First-principles data

Q: What does DFT (LDA) give for rhombohedral BaSrBiVO₆ (No. 146)?
A: The theoretical band gap is 1.44 eV.

Task: estimate the MACE-MPA-0 (machine-learned potential) result for rhombohedral Ca₂LaTaO₆ (No. 148).
Answer: volume 14.8 Å³/atom

Task: estimate the DFT (LDA) result for tetragonal TaIr (No. 123).
Answer: volume 15.3 Å³/atom
Experiment gives TaIr (Pmma) a volume of 15.47 Å³/atom (diffraction).

Task: estimate the PBEsol+DMFT result for tetragonal Zr₂PdAg₃In₂ (No. 115).
Answer: largest lasting moment of a d shell in the paramagnet 0.000 μB, largest instantaneous moment of a d shell 0.743 μB and mass enhancement of the quasiparticles 1.003

Q: What does SOGGA give for orthorhombic TiPdGe (No. 62)?
A: The density of states within about 0.4 eV of the Fermi level is 0.457 states/eV per atom.

Task: estimate the HISS result for tetragonal Ti₂Bi (No. 139) (+1% (100) biaxial strain).
Answer: volume 19.7 Å³/atom

Q: What does DFT-r2SCAN give for KRbNa2ZrS3Se (Cm)?
A: The formation energy is -1.53 eV/atom.

Q: What does DFT-PBEsol give for orthorhombic Ti₃MoCo₂ (No. 42)?
A: The bulk modulus is 187 GPa.

Task: estimate the DFT-r2SCAN result for tetragonal MgScSi₂ (No. 123) (lattice parameters set to MgScGe₂ values).
Answer: lowest optical phonon at the zone centre (negative if imaginary) 122.0 cm⁻¹

Task: estimate the HSE12s result for Tl2AsBi (I-42d).
Answer: theoretical band gap 0.00 eV

Task: estimate the DFT-PBEsol result for TaPd2 (I4/mmm).
Answer: density of states within about 0.2 eV of the Fermi level 0.511 states/eV per atom, mean Fermi velocity 4.081 10⁵ m/s, elastic constant C11 259.0 GPa, elastic constant C12 259.3 GPa, elastic constant C13 164.4 GPa and elastic constant C33 391.5 GPa

Q: What does DFT-PBEsol give for orthorhombic BaSr₂CaTe₄ (No. 65)?
A: The hole mass (harmonic mean over directions) is 0.326 m_e, the shear modulus (Hill average) is 21.12 GPa, the Young's modulus (Hill average) is 53.00 GPa, the highest zone-centre vibration of the computed cell is 176.9 cm⁻¹, the energy of mixing from Ba3CaTe4 and Sr3CaTe4 in the Cmmm structure is -4.629 meV/atom and the Poisson's ratio (Hill average) is 0.254.

Q: What does DFT-r2SCAN give for tetragonal CaMgS₂ (No. 123)?
A: The hole mass (harmonic mean over directions) is 0.497 m_e.

Q: What does MACE-MPA-0+D3(BJ) (machine-learned potential) give for Tl2Ga2S3Te (P3m1)?
A: The bulk modulus is 30 GPa.

Q: What does DFT (LDA) give for monoclinic W₂S₅O (No. 12) (remark: doubtful: it includes the strain energy of another functional's geometry)?
A: The energy of mixing from WO3 and WS3 in the P4/nmm structure is 13.83 meV/atom.

Task: estimate the LDA+SOC result for tetragonal NaTiSe₂ (No. 119).
Answer: density of states within about 0.2 eV of the Fermi level 0.751 states/eV per atom, largest spin moment on one atom 0.605 μB and largest orbital moment on one atom, in size 0.010 μB

Q: What does r2SCAN0+SOC give for tetragonal HgZnO₂ (No. 122) (lattice parameters set to CdZnO₂ values)?
A: The theoretical band gap is 1.10 eV.

Q: What does PET-OMat-S (machine-learned potential) give for monoclinic MoFe₅ (No. 12)?
A: The formation energy is 0.03 eV/atom.

Q: What does TPSS give for rhombohedral Ti₂PtAl₃ (No. 166) (remark: doubtful: it includes the strain energy of another functional's geometry)?
A: The formation energy is -0.65 eV/atom.

Q: What does DFT-r2SCAN give for orthorhombic KTlSeS (No. 46) (remark: without LO-TO splitting)?
A: The highest zone-center phonon frequency is 272 cm-1.

Q: What does DFT-r2SCAN give for cubic SrCaSi (No. 216)?
A: The lattice constant a is 7.408 Å, the density is 2.545 g/cm³ and the mean distance to the nearest neighbour is 3.208 Å.

Task: estimate the r2SCAN+D3(BJ)-ATM result for orthorhombic Ca₂ThS₄ (No. 65) (-1.5% strain applied along the [001] axis).
Answer: static dielectric constant 10.8

Task: estimate the DFT-HSE06 result for orthorhombic In₂Al₂PSb₂As (No. 25).
Answer: volume 27.9 Å³/atom

Q: What does DFT-PBEsol give for tetragonal Ta₈Pd (No. 139) (at 3 GPa)?
A: The theoretical band gap is 0.00 eV.

Task: estimate the DFT-PBEsol result for cubic Zr₃MnO (No. 221).
Answer: formation energy -1.02 eV/atom

Q: What does DFT-HSE06 give for orthorhombic FrCs₃Br₄ (No. 65)?
A: The theoretical smallest direct gap is 5.285 eV.

Q: What does HLE17 give for tetragonal Si₃GeSn₂ (No. 119)?
A: The theoretical smallest direct gap is 0.483 eV.

Task: estimate the DFT-PBEsol result for stannite Cu2CdSnSe4 (I-42m) (+3% uniaxial strain along [001]).
Answer: lowest optical phonon at the zone centre (negative if imaginary) 47.82 cm⁻¹

Q: What does SevenNet-l3i5 (machine-learned potential) give for monoclinic Na₂SnZrSe₃S (No. 6)?
A: The shear modulus (Hill average) is 16.17 GPa, the Young's modulus (Hill average) is 41.86 GPa, the highest zone-centre vibration of the computed cell is 236.7 cm⁻¹, the energy of mixing from Na2SnZrSe4 and Na2SnZrS4 in the P2/m structure is 1.436 meV/atom, the Poisson's ratio (Hill average) is 0.294 and the longitudinal speed of sound in a polycrystal is 3.582 km/s.

Task: estimate the DFT-PBEsol result for rhombohedral In₂Te (No. 166) (at 8 GPa) (remark: without LO-TO splitting).
Answer: highest zone-center phonon frequency 163 cm-1

Q: What does DFT-r2SCAN give for tetragonal zinc molybdate (No. 88) (at 4 GPa)?
A: The change in volume is -4.969 %.

Q: What does optB88-vdW give for triclinic AuPSe₄ (No. 2)?
A: The mean electron effective mass is 0.60 m_e.